DFT results

At the SevenNet-0 (machine-learned potential) level, Al1 Eu1 P2 Zn1 (P2₁/m, #11) (+1.5% uniaxial strain along [010]) shows a volume per atom of 20.3 Å³/atom.
According to vdW-DF2, B3 Ru2 (P6₃/mmc, #194) (+2% biaxial strain in the (10-10) plane) has a volume per atom of 10.4 Å³/atom. In experiments on unstrained B3 Ru2 (P63/mmc), the volume is 9.36 Å³/atom (diffraction).
According to PBEsol, Co1 Ni1 Si4 (R-3m, #166) (-0.5% uniaxial strain along [1-100]) has a volume per atom of 12.6 Å³/atom.
At the SevenNet-0 (machine-learned potential) level, N3 Nb1 Ta1 V1 (Amm2, #38) shows a volume per atom of 10.5 Å³/atom.
At the r2SCAN level, Fe1 Pd1 (Pm-3m, #221) (remark: not the ground state) shows a volume per atom of 14.0 Å³/atom.
At the PBEsol level, Fe4 Ni5 Pt1 (P2/m, #10) (-1.5% biaxial strain in the (100) plane) shows a volume per atom of 11.1 Å³/atom.
At the MACE-MPA-0+D3(BJ) (machine-learned potential) level, La2 O6 Sn1 Zn1 (Fm-3m, #225) shows a volume per atom of 13.0 Å³/atom.
According to LDA, ZrTiN2 (P-6m2) (+0.75% biaxial strain in the (0001) plane) has a volume per atom of 10.4 Å³/atom.
According to PBE, Cr2 Se1 Te1 (P-6m2, #187) has a volume per atom of 21.3 Å³/atom.
According to r²SCAN+rVV10, Nb1 S2 Te2 Zr1 (P-6m2, #187) has a volume per atom of 24.1 Å³/atom.
According to PBE, TmNi2B2C (I4/mmm) has a volume per atom of 10.8 Å³/atom.
At the PET-OMAD-S+D3(BJ) (machine-learned potential) level, ZnSO4 (Pnma) (+0.8% uniaxial strain along [010]) shows a volume per atom of 11.2 Å³/atom. Measurements on unstrained ZnSO4 (Pnma) find a volume of 11.48 Å³/atom (diffraction).
At the PET-OMAD-S+D3(BJ) (machine-learned potential) level, Hf2 P2 S1 (P-3m1, #164) (remark: doubtful: it relaxed to a cell whose proportions differ from the given one's by over 8%) shows a volume per atom of 16.4 Å³/atom.
At the LAK level, HfSnGe2O8 (Cmm2) (+2.25% biaxial strain in the (001) plane) shows a volume per atom of 11.3 Å³/atom.
At the LDA level, Bi1 In1 S2 (P3m1, #156) (at 4.5 GPa) shows a volume per atom of 26.9 Å³/atom.
At the PBE level, As1 Cl6 K2 Na1 (Fm-3m, #225) (at 2 GPa) shows a volume per atom of 26.3 Å³/atom.